Cs2Sr3Cl8 (C2/m, No. 12)
functional: r²SCAN+rVV10
cell volume per atom: 39 A^3/atom

stannite Cu2HgSnSe4 (I-42m, No. 121)
functional: r²SCAN+rVV10
cell volume per atom: 24 A^3/atom
experiment: volume = 24.25 Å³/atom (diffraction)

Sc2RhIn (Fm-3m, No. 225)
functional: r2SCAN
cell volume per atom: 19 A^3/atom

Al15RhW8O48 (P312, No. 149)
functional: HSE06
cell volume per atom: 9 A^3/atom

monoclinic Sr2ZnWO6
functional: r2SCAN
cell volume per atom: 13 A^3/atom
experiment: volume = 12.52 Å³/atom (diffraction)

Ba2PI (R-3m, No. 166)
functional: r2SCAN
cell volume per atom: 41 A^3/atom

Cu6Mn9O20 (P-1, No. 2)
functional: r²SCAN+U
cell volume per atom: 10 A^3/atom

La2P4O13 (C222_1, No. 20)
functional: r2SCAN
cell volume per atom: 15 A^3/atom

In3PTe3 (Cm)
functional: r2SCAN
cell volume per atom: 33 A^3/atom

Ni31Ga (I4/mmm, No. 139)
functional: r2SCAN
cell volume per atom: 11 A^3/atom

BaAg2SnS4 (I222, No. 23)
functional: r²SCAN+rVV10
cell volume per atom: 25 A^3/atom
experiment: volume = 24.78 Å³/atom (diffraction)

W2N3 (Cm, No. 8)
functional: r²SCAN+rVV10
cell volume per atom: 11 A^3/atom